Computed values

| crystal | space group | case | functional | remark | result | observed |
|---|---|---|---|---|---|---|
| B1 ScAs(001) | - | 10.8 Å film | DFT-HSE06 | - | density of states within about 0.2 eV of the Fermi energy 0.051 states/eV per atom | - |
| monoclinic MgAgF4(001) | P21/c, #14 | 8.1 Å film | HSE12 | - | density of states within about 0.2 eV of the Fermi energy 0.307 states/eV per atom | - |
| wolframite-type MgWO4 | - | - | DFT-HSE06 | - | calculated largest Eg near the Fermi energy 4.883 eV; calculated ε(lowest unoccupied) − ε(highest occupied) 4.883 eV | optical gap = 4.17 eV (at an unstated temperature, by ultraviolet–visible spectroscopy, on a sample made by solid-state reaction) |
| cubic MgZrPtAg | F-43m, #216 | Hf_Zr, 1 in 8 | DFT-r2SCAN | - | substitution energy E_sub 0.07 eV | - |
| Co3Ni | Pm-3m | (111) surface, 4.0 Å film | DFT-PBEsol | - | surface energy σ 2.43 J/m^2 | - |
| TaMn2B4 | Immm | (010) surface, 6.2 Å film | vdW-DF2 | - | vacuum work function 5.19 eV | - |
| monoclinic Sc4GeCBi | P21/m, #11 | Au_Bi, 1 in 4 | DFT-HSE06 | - | substitution energy E_sub -0.34 eV | - |
| tetragonal Fr2AsOF5 | I4mm, #107 | - | DFT-HSE06 | - | volume per atom 22.6 Å³/atom | - |
| orthorhombic AgCuAu2Sn2(010) | Cmme, #67 | 19.9 Å film | DFT-r2SCAN | - | vacuum work function 4.62 eV | - |
| CaScHf2N4 | Imma | (110) surface, 9.1 Å film | PET-MAD-S 1.6 (machine-learned potential) | - | surface energy σ 1.26 J/m^2 | - |
| monoclinic Nb5Te | C2/m, #12 | - | optB88-vdW | - | density of states within about 0.4 eV of the Fermi energy 0.815 states/eV per atom | - |
| Mg2In5Bi | Pbam | neutral In vacancy (site 1 of 3), 32-atom cell | DFT-r2SCAN | - | density of states within about 0.4 eV of the Fermi energy 0.428 states/eV per atom | - |
| orthorhombic ScTe3 | Cmcm, #63 | two-dimensional structure, 1 layer | TASK | doubtful | vacuum work function 4.51 eV | - |
| tetragonal Sc2Cu2In(100) | P4/mbm, #127 | 10.7 Å film | SCAN+rVV10 | - | vacuum work function 3.62 eV | - |
| cubic BaFeO3 | Pm-3m, #221 | Ni_Fe, 1 in 7 | DFT-HSE06 | doubtful: the cells may differ in a second way, such as a distortion that only some of them made, so their differences needn't come from the stated change | substitution energy E_sub 1.90 eV | - |
| Zn2SeTe | R3m | neutral Zn vacancy (site 2 of 8), 48-atom cell | DFT-HSE06 | doubtful: the k-mesh, or the interpolation on it, may be too coarse | calculated largest Eg near the Fermi energy 1.423 eV | undoped ZnSe0.5Te0.5 (alloy, F-43m): band gap = 2.12 eV |
| Cu3PSe4 | P-43m | neutral Se vacancy, 32-atom cell | OFR2 | - | density of states within about 0.4 eV of the Fermi energy 0.328 states/eV per atom | - |
| Na4LiI5 | Immm | (100) surface, 8.9 Å film | WC | - | CBM depth below vacuum 2.03 eV | - |
| orthorhombic ScAlGe(100) | Cmcm, #63 | 9.8 Å film | r2SCAN+rVV10 | doubtful: it includes the strain energy of another functional's geometry | surface energy σ 1.48 J/m^2 | - |
| hexagonal BaPtZn | P63/mmc, #194 | - | rev-vdW-DF2 | doubtful | density of states within about 0.4 eV of the Fermi energy 0.399 states/eV per atom | - |
| Li2B2SeS3 | C2 | - | DFT-HSE06 | - | average nearest-neighbor distance around Se (CN = 2) 2.078 Å; average nearest-neighbor distance around S (CN = 2) 1.929 Å | - |
| tetragonal TiAl3 | I4/mmm, #139 | Zn_Ti (site 2 of 2), 12.5% Zn | DFT-r2SCAN | - | density of states within about 0.4 eV of the Fermi energy 0.334 states/eV per atom | - |
| orthorhombic Sr2Au4Ga3Ge | C222, #21 | In_Ga (4-fold site), 1 in 9 | DFT-r2SCAN | - | a 6.433 Å; cell length b 6.431 Å; unit-cell parameter c 10.51 Å; ⟨d⟩ from the doped site to its 4 NNs 2.783 Å; ΔV_atom/V_atom 1.258 % | - |
| hexagonal NiIn6Bi2(10-10) | P-62m, #189 | 13.8 Å film | HISS | - | vacuum work function 4.30 eV | - |
| zinc blende GaP | F-43m, #216 | Mo_Ga, 1 in 16 | DFT-r2SCAN | - | a 5.457 Å; ⟨d⟩ from the doped site to its 4 NNs 2.351 Å; ΔV_atom/V_atom 0.328 % | - |
| Nb2PtNi | I4/mmm | neutral Nb-on-Ni antisite, 36-atom cell, from the pure elements | DFT-PBEsol | - | formation energy 1.23 eV | - |
| tetragonal Sc5NiAg4(110) | P4/mmm, #123 | 4.6 Å film | DFT (LDA) | - | density of states within about 0.2 eV of the Fermi energy 1.061 states/eV per atom | - |
| orthorhombic Ni13Al3 | Amm2, #38 | Si_Al (next to 2 Al and 10 Ni), 1 in 6 | DFT-PBEsol | doubtful | total spin magnetic moment of the cell 1.964 μB | - |
| monoclinic ZnSb2(001) | P21/c, #14 | 8.6 Å film | DFT-PBEsol | - | ionization potential 4.46 eV | - |
| orthorhombic Hf3Mo2Pd(010) | Cmmm, #65 | 20.6 Å film | DFT-r2SCAN | - | mean distance to the closest neighbouring atom 2.799 Å; film thickness (nucleus to nucleus) 18.35 Å; shortest interatomic distance 2.769 Å | - |
| tetragonal Pb3Sn2SeTe4(110) | I4/mmm, #139 | 6.3 Å film | HISS | - | calculated Eg^dir 1.110 eV | - |
| triclinic Ge7S3Se2Te2 | P1, #1 | I_Te (site 2 of 2), 1 in 4 | DFT-HSE06 | - | calculated largest Eg near the Fermi energy 0.423 eV; calculated ε(lowest unoccupied) − ε(highest occupied) 0.000 eV | - |